According to SCAN, B33 PtHf has a unit cell dimension a of 3.380 Å, a unit-cell edge length b of 10.201 Å and a unit-cell parameter c of 4.216 Å.
According to PBE0, B2 IrLu has a net magnetic moment μ of 0.00 μB/atom.
At the PBE0 level, Al₂Os (I4/mmm) shows a unit cell dimension a of 3.151 Å and a unit-cell parameter c of 8.296 Å. Measurements on Al2Os (I4/mmm) find a = 3.162, c = 8.302 Å (MoSi2 type).
According to vdW-DF-cx, stibnite Sb2S3 (Pnma) has a heat of formation of -0.32 eV per atom. Measurements on Sb2S3 (Pnma) find a formation enthalpy of -36 kcal/mol, or -0.312 eV/atom (298 K).
According to DD-r2SCANH with spin-orbit coupling, beta-GeS2 (P21/c) (on the r2SCAN+rVV10 structure) has a computed band gap of 4.19 eV. Experimentally, GeS2 (phase not stated) has a band gap of 3.4 eV.
According to r2SCAN with independent particles and r2SCAN's gap, at 589 nm, NaCl (sodium chloride) (r2SCAN-optimized structure) has an optical index n of 1.63 and a birefringence δ of 0.000. In the lab, it shows a refractive index of 1.544 (halite, cubic, at 589 nm).
According to optB86b-vdW, alpha-Fe2O3 (R-3c) has a spin moment at the Fe site of 3.25 μ_B. When it is measured, the ordered moment is 5 μB (α, corundum, for Fe).
According to BLYP, C15 TaV2 (Fd-3m) has an atomic volume of 15.6 Å3/atom. Experimentally, it has a volume of 15.29 Å³/atom (diffraction).
According to hybrid DFT (HSE06), ZnEu₂BaO₅ (Pnma) (remark: in its own antiferromagnetic order) has a net magnetic moment μ of 0.00 μB/atom.
At the DFT-PBEsol level, ErPO₄ (erbium phosphate) (I4₁/amd) shows a unit cell dimension a of 6.830 Å and a unit-cell parameter c of 5.954 Å. In the lab, ErPO4 (I41/amd) shows a = 6.863, c = 6.007 Å (zircon).
According to HSE06+D3, thio-LISICON Li₄GeS₄ has a computed direct gap Eg^dir of 3.60 eV. As measured, Li4GeS4 (Pnma) has a band gap of 4.13 eV (orthorhombic).
At the r2SCAN+D4 level, diaspore (aluminum oxyhydroxide) shows a heat of formation of -2.54 eV per atom. Experiment gives it a formation enthalpy of -1000 kJ/mol (α, orthorhombic, 298.15 K).
At the DFT (r2SCAN) level, A15 GaMo₃ shows an atomization energy per atom of 5.12 eV per atom.
At the r2SCANh level, zinc-blende mercury telluride shows a single-crystal elastic constant C33 of 53.1 GPa, a single-crystal elastic constant C44 of 21.6 GPa and a single-crystal elastic constant C66 of 21.6 GPa. Experiment gives it a C44 of 21.1 GPa (single crystal).
At the rVV10 level, hedenbergite (FeCaSi₂O₆) shows a unit cell dimension a of 10.019 Å, a unit-cell edge length b of 8.938 Å, a unit-cell parameter c of 5.234 Å and an interaxial angle β of 103.42 deg. When it is measured, a = 9.845, b = 9.029, c = 5.245 Å (single crystal, 298 K, single-crystal X-ray diffraction, on the paper's own axes).
At the B3LYP level, Mg₇Si₄O₁₆H₂ (C2) shows a K0 of 136 GPa. In the lab, Mg1.75SiH0.5O4 (alloy, hydrous wadsleyite, Imma) shows a bulk modulus of 153 GPa (single crystal, isothermal, K' fixed at 4, high-pressure X-ray diffraction).
At the DFT-PBE level, delafossite copper gallium oxide (R3̄m) (remark: the highest of several in any direction) shows a LO phonon frequency at Γ of 705 cm⁻¹.
According to PBE+D3, Fe2BP3O12 (P63/m) (remark: D3 may have made this false) has an atomic volume of 11.7 Å3/atom. Measurements on it find a volume of 11.52 Å³/atom (293 K, diffraction).
According to PBE+D3, rhombohedral B4C (R-3m) has an atomic volume of 7.3 Å3/atom.
At the BLYP level, InMnCu₂ (Fm3̄m) shows a heat of formation of 0.14 eV per atom.
At the revPBE+D3 level, CdO (Fm-3m) (remark: the same as without the splitting, since it is a metal in revPBE+D3) shows a highest phonon frequency as q → 0 including the nonanalytic term of 254 cm⁻¹. In the lab, it shows a zone-centre LO phonon of 527 cm⁻¹ (cubic).
According to vdW-DF2, pyrophanite (MnTiO3) (R-3) has a computed direct gap Eg^dir of 1.43 eV.
According to DFT-PBE, cubic Laves phase Fe₂Lu has a net magnetic moment μ of 1.01 μB/atom. Experimentally, it has a saturation moment per atom of 0.99 μB (4.2 K, saturation magnetization).
According to revPBE+D3, zincospiroffite (Zn₂Te₃O₈) has an atomic volume of 14.7 Å3/atom. Experimentally, it has a volume of 14.82 Å³/atom (diffraction).
According to HSE06+D3, kyawthuite (bismuth antimonate) has a highest phonon frequency as q → 0 including the nonanalytic term of 812 cm⁻¹.
According to DD-r2SCANH, BeAl2O4 (Pnma) (on the r2SCAN structure) has a computed direct gap Eg^dir of 10.47 eV. When it is measured, the band gap is 9.0 eV (chrysoberyl, single crystal).
At the PBE+D3 level, Sn₃CdCs₂Se₈ (P2₁2₁2₁) shows an atomic volume of 33.2 Å3/atom. When Sn3CdCs2Se8 (P212121) is measured, the volume is 33.44 Å³/atom (293 K, diffraction).
According to DFT (LDA), Na₂Be₄B₄O₁₁ (P1) has a unit cell dimension a of 8.760 Å, a unit-cell edge length b of 12.558 Å, a unit-cell parameter c of 15.083 Å, a unit cell angle ∠(b, c) of 90.02 deg, an interaxial angle β of 89.98 deg and a γ of 69.48 deg.
According to BLYP, hemimorphite (Zn₄Si₂O₇(OH)₂·H₂O) has a heat of formation of -1.77 eV per atom. Experiment gives it a formation enthalpy of -3865 kJ/mol for Zn4Si2H4O10 (298.15 K, melt solution calorimetry).
According to LAK, niningerite (magnesium sulfide) has a νTO(Γ) of 222 cm⁻¹. Experimentally, MgS (Fm-3m) has a zone-centre TO phonon of 237 cm⁻¹ (NaCl type).
According to optB88-vdW, C15 Ir₂Lu has an atomic volume of 17.7 Å3/atom. In experiments on it, the volume is 17.25 Å³/atom (diffraction).
According to rVV10, Ru2MnGe (Fm-3m) has a spin moment at the Mn site of 2.94 μ_B. As measured, it has an ordered moment of 3.8 μB (for Mn, neutron diffraction).